r²SCAN+rVV10 gives Li8Cd4InSn2SbTe16 (Pm, No. 6) a mass per unit volume of 4.81 g/cm3, an E_hull (compound itself excluded from the hull) of 41 meV per atom and a cohesive energy of the solid of 2.82 eV per atom.

r2SCAN predicts that OsIrSiP3 (Pm, No. 6) has a modulus of elasticity in shear of 153 GPa and an elastic modulus of 369 GPa.

r2SCAN predicts that NaBaAgSiO4 (I-4) has a magnetic moment of 0.00 Bohr magnetons per atom.

r2SCAN predicts that Li5Mg2Cd2ZnTe5Br5 (Pmm2, No. 25) has a volume of 29.7 Å³ per atom.

r²SCAN+rVV10 predicts that the (11-2) surface of PtGe2Si3As2 (P-1) has a specific surface energy of 1.21 J/m².

r²SCAN+rVV10 gives In2SiO5 (Pnnm) a formation enthalpy of -2.27 eV per atom.

HSE06 gives Ba3Lu4O9 (R32, No. 155) a volume of 16.2 Å³ per atom. Measurements on Ba3Lu4O9 (R3) find a volume of 16.24 Å³/atom (diffraction).

r2SCAN gives Zr4Sb2O (I4/mmm, No. 139) a volume of 20.2 Å³ per atom.

r²SCAN+U gives Cu2TiO3 (C2/m) a modulus of elasticity in shear of 14 GPa and an elastic modulus of 40 GPa.

r2SCAN predicts that Co7Ni (P-6m2, No. 187) has a bulk elastic modulus of 227 GPa.

r2SCAN predicts that ThHf2ZrN4(0001) (R-3m, No. 166) has a specific surface energy of 2.25 J/m².

vdW-DF-cx gives Mg3HfTi2N6 (C2/m, No. 12) a volume of 10.2 Å³ per atom.

r2SCAN gives Co4NiPt (C2, No. 5) a mass per unit volume of 11.72 g/cm3, an E_hull (compound itself excluded from the hull) of 44 meV per atom, a cohesive energy of the solid of 4.92 eV per atom and a density of states at the Fermi level of 0.71 per eV per atom.

the study of a defect (r²SCAN+rVV10, against HSE06's band edges) gives interstitial H in Re2Se3S (P-1) a defect formation energy (DFE) with E_F at the center of the band gap, under defect-favoring growth conditions of 1.21 eV and a formation energy of H_i⁺ at the VBM of 0.34 eV.

r²SCAN+rVV10 predicts that Ga2GeTe (P-4m2, No. 115) (face: (0 0 1)) has an E_surf of the energetically most favourable (001) termination of 0.71 J/m².

r²SCAN+rVV10 gives antiperovskite Sr3SnO (Pm-3m, No. 221) a volume of 26.9 Å³ per atom.

r²SCAN+rVV10 predicts that a neutral vacant cadmium site in Cd2TeS (R3m, No. 160) (cadmium-rich environment) has a ΔE_f of 2.27 eV.

r²SCAN+U gives Ni4OF6 (P4/mbm, No. 127) a formation enthalpy of -2.04 eV per atom.

r²SCAN+rVV10 predicts that AlB (R3m, No. 160) has a volume of 11.1 Å³ per atom.

r2SCAN gives NbMnCo (Imma, No. 74) a largest site-resolved magnetic moment of 2.74 Bohr magnetons, a J_s of 0.00 T, a magnitude of the spin polarization at the Fermi level of 0.00 % and an energy of the lowest non-ferromagnetic order relative to the ferromagnetic state of -4 meV per magnetic atom.

r2SCAN gives Ta5IrGa2 (I4/mcm, No. 140) a mass per unit volume of 15.20 g/cm3, an E_hull (compound itself excluded from the hull) of 124 meV per atom, a cohesive energy of the solid of 6.90 eV per atom and a density of states at the Fermi level of 0.76 per eV per atom.

r²SCAN+U gives interstitial H in CaCeAlGeO6 (R3) (remark: may include the filling of a band) an interstitial hydrogen binding energy of -3.45 eV.

HSE06 predicts that LaRhO3 (Pbcm, No. 57) has a calculated minimum direct energy gap of 2.26 eV, a calculated E_g^SOC of 2.22 eV, a mass per unit volume of 7.84 g/cm3 and an E_hull (compound itself excluded from the hull) of 17 meV per atom. Measurements on LaRhO3 (Pnma) find a band gap of 1.35 eV and a band gap of 1.6 eV. Measurements on LaRhO3 (perovskite, Pnma) find a density of 7.866 g/cm³ (from unit-cell volume).

r2SCAN predicts that Sc6B6N2HF(0001) (R3m, No. 160) has a specific surface energy of 0.07 J/m².